First-principles data

LiCu2BiS4 (space group I-42m), +1.5% biaxial strain in the (001) plane, other dimensions held; r2SCAN; mean nearest-neighbour distance 2.359 Å; shortest Li–X distance (X in the first shell) 2.464 Å; distance from lithium to the furthest atom in its first coordination sphere 2.464 Å
Ca2LaY (space group P4mm); r2SCAN+D3(BJ); mean density of states in a window of roughly ±0.2 eV centred on E_F 1.329 states/eV per atom; ⟨v_F⟩ 1.754 10⁵ m/s
CdSnAs2 (space group P-4m2); PET-OMAD-S (machine-learned potential); B_0 53 GPa
SrPtP2 (space group P2/m, monoclinic); OFR2; mean density of states in a window of roughly ±0.2 eV centred on E_F 0.092 states/eV per atom
In2B2PSb3 (space group R3m, rhombohedral); HSE06; volume per atom 23.6 Å³/atom
beta-magnesium silicide, at a pressure of 3 GPa; PET-MAD-S 1.6 (machine-learned potential); lowest Γ-point phonon frequency excluding acoustic modes (imaginary reported as negative) 287.8 cm-1
V3ZnCu (space group I4mm, tetragonal); HSE06; mean density of states in a window of roughly ±0.2 eV centred on E_F 0.440 states/eV per atom
Bi3SbS4Br4 (space group P1, triclinic), (100)-plane biaxial strain: +1.2%; SevenNet-0+D3(BJ) (machine-learned potential); strain energy 1.057 meV atom⁻¹; direction-averaged in-plane stress σ_ip (positive for tension) 0.508 GPa
PtAu4 (space group I4/m, tetragonal), (100)-plane biaxial strain: -0.75%; PET-OMAD-S (machine-learned potential) (remark: without LO-TO splitting); top zone-centre optical mode 143 cm-1
WV3S8 (space group P-6m2), on the lattice of WMo3S8; HLE17; calculated electronic band gap 0.00 eV
Sc2NiAs (space group Amm2, orthorhombic), (001)-plane biaxial strain: -1%; PET-OMat-S (machine-learned potential) (remark: without LO-TO splitting); top zone-centre optical mode 261 cm-1
MnPt2Ni9 (space group P-3m1, trigonal); PBEsol; magnetic moment per atom 0.79 μB per atom
ZrTi2Ru (space group P4/mmm, tetragonal); HSE06; mean density of states in a window of roughly ±0.2 eV centred on E_F 0.767 states/eV per atom; ⟨v_F⟩ 3.681 10⁵ m/s
BiSbO3 (space group Pna21, orthorhombic), uniaxial [100] strain of -1.5%; SevenNet-0 (machine-learned potential); strain energy 0.597 meV atom⁻¹; axial stress under uniaxial loading (tensile positive) -0.681 GPa
La2Br4ICl (space group Amm2, orthorhombic); r2SCAN (remark: without LO-TO splitting); top zone-centre optical mode 214 cm-1
BeZnSeTe (space group R3m), +4.5% uniaxial strain along [1-100], other dimensions held; PBEsol (remark: without LO-TO splitting); top zone-centre optical mode 502 cm-1
LuAgO (space group P4/nmm, tetragonal); AM05; volume per atom 16.9 Å³/atom
Cu3Ge (space group I4/mmm); RPA@r2SCAN; total energy with respect to the Pm-3m structure -2.72 meV atom⁻¹
C54 TiSi2 (space group Fddd), -1.2% uniaxial strain along [001]; r2SCAN; intrinsic resistivity at 300 K 10.9 μΩ·cm; vs measured: unstrained TiSi2 (Fddd): resistivity = 15 μΩ cm (bulk)
In2AlGaS4 (space group Cm, monoclinic), (010)-plane biaxial strain: -0.5%; HSE06; calculated direct gap E_g,dir 1.953 eV
Ba3B2Sn3O12 (space group P-62m, hexagonal); HSE06+BSE; n(589 nm) with excitonic effects 1.924
mercury selenide (space group P3221, trigonal), -2.25% [1-100] uniaxial strain, lateral dimensions fixed; r2SCAN; lowest Γ-point phonon frequency excluding acoustic modes (imaginary reported as negative) 29.60 cm-1
Cd5S2Te3 (space group I-4m2, tetragonal); PBEsol; E_f -0.46 eV per atom
wolframite-type magnesium molybdate (space group P2/c, monoclinic), (001)-plane biaxial strain: -1.2%; PBEsol; volume per atom 10.7 Å³/atom; vs measured: unstrained MgMoO4 (C2/m): volume = 13.23 Å³/atom (293 K, diffraction)